ZrRuAl2 (space group Cmcm)
functional: r²SCAN
average volume per atom: 17.0 Å^3/atom

Pt3IrSi2 (space group Cm)
functional: PET-OMat-S (machine-learned potential)
average volume per atom: 15.5 Å^3/atom

WCu5 (space group R32)
functional: EAM (force field)
average volume per atom: 12.6 Å^3/atom

Be3ZnSe3Te (space group Pm)
functional: HSE06
average volume per atom: 19.8 Å^3/atom

A-type Y2O3 (space group P-3m1), +1.5% uniaxial strain along [1-100]
functional: PBEsol
average volume per atom: 13.3 Å^3/atom
observed: unstrained Y2O3 (Ia-3): volume 14.90 Å³/atom (295 K, diffraction)

MgAgInSn (space group Cm)
functional: PBEsol
average volume per atom: 23.6 Å^3/atom

TaNb2Cr2Mo (space group Cmmm), -1.2% (010) biaxial strain
functional: CHGNet 0.3.0 (machine-learned potential)
average volume per atom: 15.6 Å^3/atom

Rb2InBiIBr5 (space group P1)
functional: r²SCAN
average volume per atom: 41.5 Å^3/atom

SiGe (space group P3m1)
functional: HSE06
average volume per atom: 21.4 Å^3/atom

Pb5Si3 (space group Amm2)
functional: LDA
average volume per atom: 29.6 Å^3/atom

FrLiHgTe2 (space group I-4m2)
functional: PET-MAD-S 1.6 (machine-learned potential)
average volume per atom: 35.2 Å^3/atom

HfZrRh4 (space group F-43m)
functional: LDA
average volume per atom: 15.7 Å^3/atom

RbMg3ZnPAs2 (space group Pmm2)
functional: r2SCANh
average volume per atom: 24.4 Å^3/atom

Pb2Zn2S3Te (space group Pm)
functional: r²SCAN
average volume per atom: 26.5 Å^3/atom

ScZrCo2 (space group Cmmm)
functional: PET-OMat-S (machine-learned potential)
average volume per atom: 15.9 Å^3/atom

Li4Sn2Se3STe2 (space group P1)
functional: r²SCAN
average volume per atom: 27.3 Å^3/atom